r²SCAN gives Ca6Ge2O (space group P21/c) a volumetric mass density of 2.96 g/cc, a decomposition energy (negative if stable) of 65 meV atom⁻¹ and an E_coh per atom of 3.71 eV atom⁻¹. RPBE predicts that the L12 InPt3(1 1 1) surface (remark: on (111), next to Pt) has a RPBE energy of H2 fragments coadsorbed on neighboring sites of -0.57 eV. Experimentally, GeSe (Pnma) has a density of 5.6 g/cm³ (orthorhombic, 298 K) and a cohesive energy of 642 kJ/mol (heats of formation). r2SCAN+rVV10 predicts that alpha-germanium selenide (space group Pnma) has a volumetric mass density of 5.32 g/cc, a decomposition energy (negative if stable) of 29 meV atom⁻¹ and an E_coh per atom of 3.59 eV atom⁻¹. r²SCAN predicts that the H interstitial (H_i) in Mg11ScZn (space group C2/m) has a binding energy of a single interstitial H atom of 0.18 eV, a relaxation volume of one H interstitial of 1.1 Å3 and a change in total magnetic moment of the cell on adding one H atom of 0.00 μB. HSE predicts that Hf3O8Sn (space group P2) has a total magnetic moment per atom of 0.00 Bohr magnetons per atom. RPA, on RPBE's structures gives the BeRu2Si(1 1 0) surface (space group Fm-3m) a CO adsorption energy E_ads calculated within the random-phase approximation (RPA) of -1.63 eV. r²SCAN predicts that BC2V4 (space group Cmcm) has a bulk modulus K of 274 GPa. HSE06, as a correction to r2SCAN+rVV10 predicts that the CdInPS(01-18) surface (space group R3m) has a HSE06 ionization potential of 5.89 eV and a HSE06 electron affinity of the most stable surface of 4.20 eV. r2SCAN+rVV10 predicts that HfTaSe4 (space group C2/m) has a shear modulus of 28 GPa and a modulus of elasticity of 69 GPa. r²SCAN gives Zr4Ga3Ge (space group Pmm2) a bulk modulus K of 126 GPa. r²SCAN predicts that CdGdPb2 (space group P4/mmm) has a computed bandgap of 0.00 eV. As measured, NiZr (Cmcm) has a formation enthalpy of -97.1 kJ/mol, or -0.503 eV/atom (powder, calorimetry). r²SCAN gives B33 NiZr a formation energy of -0.46 eV atom⁻¹.